ErAgSe2 (P2_12_12_1) | r²SCAN+rVV10 | volume per atom 23.9 Å³/atom [measured: volume = 24.69 Å³/atom (diffraction)]
BeCdGe2P4 (I-4) | r²SCAN+rVV10 | formation energy from the elements -0.21 eV atom⁻¹
Pd8TcSe15 (P1) | r²SCAN+rVV10 | mass per unit volume 7.08 g/cm³ | E_compound − E_competing phases 168 meV per atom | cohesive energy per atom 3.65 eV atom⁻¹
La3Tb (I4/mmm) | r2SCAN meta-GGA | volume per atom 35.9 Å³/atom
SrSi4O9 (P321) | r2SCAN meta-GGA | net spin moment 0.00 μ_B/atom
PbTi3O7 (P21/m) | r2SCAN meta-GGA | separation between the self-trapped electron level and the bottom of the conduction band 0.68 eV | self-trapping energy of the electron polaron 0.26 eV | small electron polaron binding energy on a metal or metalloid site 0.26 eV
GdRu2B2(010) slab (Fddd) | r2SCAN meta-GGA | workfunction 4.07 eV
WZnAl2 (P4/nmm) | DFT (PBEsol) | volume per atom 14.5 Å³/atom
Ge2MoO6 (C2/c) | r²SCAN+U | largest site-resolved magnetic moment 1.07 μ_B | magnetic polarization J 0.20 T | min(E_non-FM) − E_FM 1 meV per magnetic atom
BiCu16P15N32 (I-4) | r²SCANh | formation energy from the elements -0.21 eV atom⁻¹
Sc2Se2S (C2/m), O interstitial | r²SCAN, against HSE06's band edges | defect acceptor level above the valence band edge 1.22 eV | deepest defect level measured from the nearest band edge 0.31 eV
LaCoN3(001) slab (C2/m) | band alignment (HSE06, as a correction to r²SCAN+rVV10) (remark: about 1.4 eV less on a face of like energy) | HSE06 limiting barrier height for carriers from InP -0.66 eV | VBO for holes coming from InP (HSE06, most stable face) -0.66 eV
PdGe64 (R-3m) | r2SCAN meta-GGA | incompressibility 70 GPa
BaAgSF (P4/nmm) | HSE06 hybrid DFT | calculated smallest direct band-gap energy E_g,dir 2.59 eV | calculated band gap with SOC 2.57 eV
V6MnGe (Pm-3) | r2SCAN meta-GGA | net spin moment 0.01 μ_B/atom
Mg3Ir2In2 (R-3m) | r2SCAN meta-GGA | formation energy from the elements -0.37 eV atom⁻¹